{"compound": "SrKCO3F", "space_group": "P-6m2, #187", "system": "+2% equibiaxial strain in (0001), other strain components zero", "method": "PBEsol", "strain energy [meV/atom]": 4.848, "mean in-plane stress σ_∥ (positive = tensile) [GPa]": 2.333}
{"compound": "PbSrNa2S4", "space_group": "I-42m, #121", "method": "PET-MAD-S 1.6 (machine-learned potential)", "incompressibility [GPa]": 30}
{"compound": "Ni3Co4TaSi4", "space_group": "Pm, #6", "method": "PET-OMat-S (machine-learned potential)", "incompressibility [GPa]": 190}
{"compound": "GeBiSbSe4", "space_group": "R3m", "method": "rev-vdW-DF2", "remark": "doubtful: the gap is so narrow that the bands may be inverted", "hole effective mass (harmonic mean over directions) [mₑ]": 0.302}
{"compound": "MoW5AlTa", "space_group": "R3m, #160", "method": "LDA", "average volume per atom [A^3/atom]": 15.4}
{"compound": "ordered Ti0.75Zr0.25O2", "space_group": "P-4m2, #115", "method": "r2SCAN", "remark": "doubtful", "hole effective mass (harmonic mean over directions) [mₑ]": 1.215}
{"compound": "ZnPdPtCo", "space_group": "Pmm2, #25", "method": "SevenNet-l3i5 (machine-learned potential)", "lowest optical-branch frequency at the BZ center (negative for an imaginary mode) [1/cm]": 60.73}
{"compound": "hcp iridium", "method": "GFN1-xTB (tight binding)", "remark": "without LO-TO splitting", "highest phonon wavenumber at q = 0 (without LO–TO splitting) [1/cm]": 106}
{"compound": "ZnMgAsCl", "system": "freestanding sheet, in-plane strain: +1%, biaxial", "method": "PBE", "strain energy [meV/atom]": 1.357, "average in-plane stress (tensile positive) [N/m]": 0.828}
{"compound": "ordered Ta0.5Nb0.5W", "space_group": "F-43m, #216", "method": "PBEsol", "D(E) averaged from about 0.2 eV below to about 0.2 eV above E_F [states/eV per atom]": 0.677, "mean carrier speed at the Fermi energy [10⁵ m/s]": 7.087, "Voigt–Reuss–Hill shear modulus [GPa]": 79.88, "Hill Young's modulus E_H [GPa]": 217.3, "single-crystal elastic constant C11 [GPa]": 399.1, "single-crystal elastic constant C12 [GPa]": 189.3}
{"compound": "Sn2MoS6", "space_group": "C2/m, #12", "system": "-1% uniaxial deformation along [100]", "method": "r2SCAN+rVV10", "calculated energy gap [eV]": 0.00}
{"compound": "corundum-type diindium trioxide", "space_group": "R-3c, #167", "system": "(0001) in-plane biaxial strain of +1%", "method": "PBE", "lattice parameter a [Å]": 5.636, "c-axis lattice parameter [Å]": 14.62, "volumetric mass density [g cm⁻³]": 6.875, "⟨d_NN⟩ [Å]": 2.169, "shortest In nearest-neighbour distance [Å]": 2.169, "d_max from In to its first coordination shell [Å]": 2.298, "experiment": "unstrained In2O3 (rhombohedral, R-3c): a = 5.478, c = 14.51 Å; unstrained In2O3 (α, corundum, R-3c): density = 7.3115 g/cm³"}
{"compound": "Ti2NiMnO6", "space_group": "R3, #146", "system": "strained +3.38% in shear between [11-20] and [0001]", "method": "HSEsol", "total magnetic moment per atom [μB/atom]": 0.30}
{"compound": "scandium orthotantalate (ScTaO4)", "space_group": "Cmmm, #65", "method": "r2SCAN", "remark": "doubtful: it includes the strain energy of another functional's geometry", "ΔH_f [eV/atom]": -3.46}
{"compound": "diniobium pentoxide (Nb2O5)", "space_group": "Pbam, #55", "system": "-0.5% uniaxial deformation along [010]", "method": "r2SCAN", "average volume per atom [A^3/atom]": 17.2, "experiment": "unstrained Nb2O5 (C2/c): volume = 11.91 Å³/atom (diffraction)"}
{"compound": "w-boron nitride", "system": "(0001) in-plane biaxial strain of -3%", "method": "PBE", "static dielectric constant κ": 6.6, "experiment": "unstrained BN (hexagonal, P63/mmc): static permittivity = 4 (ceramic, 298 K, at 1 MHz)"}